DFT results

crystal; symmetry; system; observed; theory; remark; result
MoPt2-type WPt2; -; -; -; HISS; without LO-TO splitting; ω_max(Γ) 200 cm⁻¹
Nb3V2Cr; Cmmm, no. 65; +3.6% equibiaxial strain in (001); -; PET-MAD-S 1.6 (machine-learned potential); -; average volume per atom 16.1 A^3/atom
NbMo3Ru4; P-6m2; -; -; PBEsol; -; "density 11.19 g/cm³; mean NN distance 2.687 Å; length of lattice vector a 2.755 Å; c lattice constant 17.72 Å; mean bond length between the Nb site and its 12 nearest neighbours 2.790 Å"
magnesium metasilicate post-perovskite; Cmcm, no. 63; uniaxial strain ε = +1% along [010]; unstrained MgSiO3 (clinoenstatite): refractive index = 1.66 (at 589 nm, single value); HSE06+BSE; -; BSE refractive index at 589 nm 1.857
MnFeZn4; P4/mmm, no. 123; -; -; HSEsol; -; "density of states within about 0.2 eV of the Fermi energy 0.252 states/eV per atom; spin polarisation of the electronic states near the Fermi level -23.39 %; highest spin magnetic moment among all atomic sites 4.140 μB"
SrPt4O8; R-3m, no. 166; using the SrNi4O8 cell parameters; -; MACE-MPA-0 (machine-learned potential); without LO-TO splitting; ω_max(Γ) 574 cm⁻¹
InAl3PAs3; Pmm2, no. 25; uniaxial strain ε = -2% along [010]; -; r2SCAN; -; "length of lattice vector a 4.052 Å; lattice parameter b 3.969 Å; c lattice constant 11.58 Å; density 4.025 g/cm³; mean NN distance 2.446 Å; minimum distance from As to its nearest neighbors 2.437 Å"
Ga8As7Sb; P-4m2; -; -; r2SCAN; -; "min. optical phonon freq. at Γ (imag. as negative) 68.29 cm⁻¹; isotropic average of the lattice thermal conductivity tensor at 300 K 27.85 W/(m K); lattice thermal conductivity perpendicular to the c axis at 300 K 27.70 W/(m K); phonon thermal conductivity along the c-axis at 300 K 28.14 W/(m K); orientation-averaged phonon thermal conductivity at 300 K for isotopically pure material 28.38 W/(m K)"
NaLi3B2F10; C2/m, no. 12; +0.5% equibiaxial strain in (001); -; HISS; -; computed VBM–CBM gap 10.83 eV
YAgTe2; P3m1, no. 156; -; -; PBEsol; without LO-TO splitting; ω_max(Γ) 173 cm⁻¹
CsVS2; C2/c, no. 15; -3% axial strain along [010] at fixed cross-section; -; SevenNet-l3i5 (machine-learned potential); -; min. optical phonon freq. at Γ (imag. as negative) 36.15 cm⁻¹
CaVZnF6; P312; -; -; MACE-MPA-0 (machine-learned potential); -; min. optical phonon freq. at Γ (imag. as negative) 117.3 cm⁻¹
V4MoC4; I4/m, no. 87; -; -; r2SCAN; without LO-TO splitting; ω_max(Γ) 736 cm⁻¹
ZnGa2SiP4; I-42m, no. 121; -; -; HISS; -; average volume per atom 19.4 A^3/atom
Ru3Al2Sn; P-3m1; on the lattice of Fe3Al2Sn; -; MACE-MPA-0 (machine-learned potential); without LO-TO splitting; ω_max(Γ) 385 cm⁻¹
LiGaS2; I-42d; -; -; HSE06+BSE; -; BSE refractive index at 589 nm 2.400
CsLaSe2; R-3m, no. 166; -; -; PBEsol; without LO-TO splitting; ω_max(Γ) 161 cm⁻¹
Nb2GaSb3; P-4m2, no. 115; -; -; PBEsol; -; average volume per atom 19.9 A^3/atom
Li2BaSrP2; P-3m1; -; -; SevenNet-l3i5 (machine-learned potential); -; "Hill shear modulus 26.89 GPa; E_Hill 65.79 GPa; elastic tensor component C11 82.67 GPa; elastic tensor component C12 13.80 GPa; elastic tensor component C13 27.90 GPa; elastic tensor component C33 54.13 GPa"
VMoSiGe; Pmm2, no. 25; -; -; r2SCAN; -; computed VBM–CBM gap 0.00 eV
BeCu2Cl4; I-42m, no. 121; at 4 GPa; -; MN12-L; -; computed VBM–CBM gap 2.38 eV
K2Al2Se3S; P1, no. 1; -; -; PET-MAD-S 1.6 (machine-learned potential); -; formation energy -1.36 eV/atom
CaAg5Si; P4/mmm, no. 123; -; -; optB88-vdW; doubtful: it includes the strain energy of another functional's geometry; formation energy 0.02 eV/atom
WHfMo2S8; P-6m2, no. 187; -; -; r²SCAN+D3(BJ); -; "length of lattice vector a 3.255 Å; c lattice constant 24.66 Å; density 5.950 g/cm³; mean NN distance 2.438 Å"
YTiGe; P4/nmm, no. 129; -; volume = 20.85 Å³/atom (diffraction); HSE06; -; average volume per atom 20.9 A^3/atom
Ca2Co2AgAuGe4; C222, no. 21; -; -; r2SCAN; "not the ground state; doubtful"; formation energy -0.33 eV/atom
scandium niobate (ScNbO4); C2/m, no. 12; +2.4% equibiaxial strain in (001); -; r²SCAN+D3(BJ)-ATM; -; average volume per atom 14.1 A^3/atom
AuCuZnAl; F-43m; -; -; LDA; -; "density of states within about 0.2 eV of the Fermi energy 0.179 states/eV per atom; average Fermi velocity 14.33 10⁵ m/s"
SiSn; P63mc; +2% biaxial strain in the (0001) plane, other dimensions held; -; PBEsol; without LO-TO splitting; ω_max(Γ) 330 cm⁻¹
CuF3; C2/m; -0.8% biaxial strain in the (001) plane; -; HSE06+D3(BJ); -; net magnetization 0.50 Bohr magnetons per atom
In3GaAs4; P3m1; -; -; PBEsol; -; average volume per atom 26.8 A^3/atom
MgZnO2; P-4m2, no. 115; uniaxial strain ε = +1% along [001]; -; r2SCAN; -; "strain energy per atom 0.220 meV per atom; applied uniaxial stress (σ > 0 for tension) 0.615 GPa"